EuCuGa2 in Cmcm by r2SCAN -> volume 19.6 Å^3/atom
Rb2PaTaO6 in P4mm by r2SCAN -> volume 15.2 Å^3/atom
DyMg2Cu9 in P63/mmc by r2SCAN -> volume 14.2 Å^3/atom
CaMgCu2Ge2 in P-3m1 by r2SCAN -> volume 17.7 Å^3/atom
NaOsCl5 in C2/c by r2SCAN+rVV10 -> volume 24.2 Å^3/atom
(C8H6O4)(C4H4N2) in P-1 by r2SCAN+rVV10 -> volume 9.1 Å^3/atom; vs experiment: volume 9.83 Å³/atom (293 K, diffraction)
SrLaAuIn in F-43m by r2SCAN -> volume 29.6 Å^3/atom
Co5MnO12 in C2/m by r2SCAN+U+rVV10 -> volume 10.0 Å^3/atom
Cs2Sb in Pnma by r2SCAN+rVV10 -> volume 47.2 Å^3/atom; vs experiment: volume 46.27 Å³/atom (diffraction)
TiMnRh4Zn2 in P4/mmm by r2SCAN -> volume 13.7 Å^3/atom
Ba2TiSe5 in P2_1/c by r2SCAN+rVV10 -> volume 28.7 Å^3/atom
ordered Ta0.5Nb0.5Ni3 in Pmm2 by r2SCAN -> volume 12.0 Å^3/atom
Ba4Au3Sn in Pmm2 by r2SCAN -> volume 35.3 Å^3/atom
RbCeSe2 in P6_3/mmc by r2SCAN+rVV10 -> volume 32.9 Å^3/atom; vs experiment: RbCeSe2 (R-3m): volume 32.86 Å³/atom (153 K, diffraction)
Cs2CeGe3O9 in P6_3/m by r2SCAN -> volume 18.1 Å^3/atom
Cs2SrHgF6 in Fm-3m by r2SCAN -> volume 20.4 Å^3/atom